First-principles data

DFT-PBEsol gives the rock salt ZrN (110) surface (film thickness 4.8 Å) a specific surface energy of 2.99 J m⁻².
rev-vdW-DF2 predicts that a two-dimensional crystal of ordered HfS0.5Se1.5 [Pm] (layer number N = 1) has a theoretical smallest valence-to-conduction band gap at the same k-point of 0.638 eV. When bulk HfS0.5Se1.5 (alloy, P-3m1) is measured, the band gap is 1.35 eV (300 K, optical absorption edge).
DFT-PBE gives SrCo2As2 [I4/mmm] a N(E) within ~0.2 eV of EF of 0.998 states/eV per atom.
RPBE predicts that ZrTiCSe [R3m] has a N(E) within ~0.4 eV of EF of 0.376 states/eV per atom.